DFT results

According to rVV10, W2Se3Te (P3m1) (+3% biaxial strain in the (0001) plane, other dimensions held) has a min. optical phonon freq. at Γ (imag. as negative) of 17.91 cm^-1.
According to r2SCAN, Ag2CuSbTe4 (I-42m) (+2% uniaxial strain along [100], other dimensions held) has an average nearest-neighbor distance of 2.674 Å, a shortest Cu–X distance (X in the first shell) of 2.597 Å and a largest Cu–ligand distance in the first coordination shell of 2.597 Å.
At the HSE12 level, A15 V3Sn (+1% biaxial strain parallel to (001)) shows a min. optical phonon freq. at Γ (imag. as negative) of 86.84 cm^-1.
According to PBEsol, LuCoIrGe2 (I-4m2, #119) has a min. optical phonon freq. at Γ (imag. as negative) of 92.38 cm^-1.
According to PBEsol, BaMn2P2 (P-3m1, #164) has a cell volume per atom of 18.4 Å³/atom. Experiment gives BaMn2P2 (I4/mmm) a volume of 21.29 Å³/atom (diffraction).
At the r2SCAN level, Sc3C2 (P-3m1, #164) (under an applied pressure of 15 GPa) shows a min. optical phonon freq. at Γ (imag. as negative) of 195.8 cm^-1.
According to HSE06, Sr2HfZr2O8 (C2/m, #12) has a frequency of the highest optical mode at Γ in the computed cell of 663.8 cm^-1 and an alloy formation enthalpy from the C2/m parent compounds Sr2Hf3O8 and Sr2Zr3O8 of -1.903 meV atom⁻¹.
According to r2SCAN, Si4CGe3 (Amm2, #38) (under an applied pressure of 9 GPa) has a cell parameter a of 3.636 Å, a unit-cell edge length b of 7.273 Å, a lattice parameter c of 10.31 Å, a crystallographic density Dx of 4.170 g cm⁻³, an average nearest-neighbor distance of 2.114 Å and a shortest Si–X distance (X in the first shell) of 1.932 Å.
At the PBEsol level, LaZnAsO (R-3m, #166) (remark: without LO-TO splitting) shows a highest phonon wavenumber at q = 0 (without LO–TO splitting) of 404 cm^-1.
According to LDA, Ca3FeCu2O6 (C2/m, #12) has a calculated energy band gap of 0.00 eV.
According to PBEsol, Zr2VMo2 (R-3m, #166) has a near-Fermi-level density of states (DOS, window half-width ≈ 0.2 eV) of 1.151 states/eV per atom, an arithmetic mean of the Voigt and Reuss shear moduli of 36.64 GPa, a polycrystalline Young's modulus (Hill) of 102.1 GPa, a C11 of 194.4 GPa, a C12 of 127.8 GPa and a C13 of 138.3 GPa.
At the PET-OMAD-S (machine-learned potential) level, PbSe2 (I4/mcm) (+1.5% uniaxial strain along [100]) shows a cell volume per atom of 26.3 Å³/atom.
At the r2SCAN-L level, CaGa3Al (I4mm, #107) (under an applied pressure of 4 GPa) shows a calculated energy band gap of 0.00 eV.
At the PBEsol level, RbCdSbBr2Cl4 (C2, #5) shows a calculated energy band gap of 3.22 eV.
At the revM06 level, BaSr2Tl4O9 (R32, #155) shows a calculated energy band gap of 2.79 eV.
At the r2SCAN level, Cd2Sn2AsSb3 (C2, #5) (+1.5% axial strain in the [100] direction) shows a strain energy of 1.096 meV atom⁻¹ and a stress along the uniaxial loading direction (positive for tension) of 0.683 GPa.
At the PET-MAD-S 1.6+D3(BJ) (machine-learned potential) level, HgZnSi2P4 (I-4, #82) shows an arithmetic mean of the Voigt and Reuss shear moduli of 47.47 GPa, a polycrystalline Young's modulus (Hill) of 119.9 GPa, a C11 of 127.4 GPa, a C12 of 63.11 GPa, a C13 of 64.06 GPa and a C33 of 122.2 GPa.
At the BEEF-vdW level, K2CaSnS4 (P2/m) shows a min. optical phonon freq. at Γ (imag. as negative) of 55.86 cm^-1.
According to MACE-MPA-0 (machine-learned potential), Au2HgSiTe4 (I-42m, #121) has a formation enthalpy of -0.10 eV/atom.
At the r2SCAN+rVV10 level, NaCuHgSnSe4 (I-4) (+1.2% biaxial strain in the (110) plane) (remark: doubtful: the gap is so narrow that the bands may be crossed or inverted) shows a calculated direct band gap of 0.138 eV.
According to r2SCAN, CaAg3Ga2 (Cmmm, #65) (-2% biaxial strain parallel to (001)) has a min. optical phonon freq. at Γ (imag. as negative) of 51.05 cm^-1.
At the MACE-MPA-0 (machine-learned potential) level, VMnAl2 (F-43m, #216) shows a formation enthalpy of -0.21 eV/atom.
At the r2SCAN+D3(BJ) level, In3NP2 (Imm2) (remark: doubtful: it includes the strain energy of another functional's geometry) shows a formation enthalpy of -0.21 eV/atom.
According to r2SCAN, RbNa2H3 (Immm, #71) has a cell volume per atom of 18.3 Å³/atom.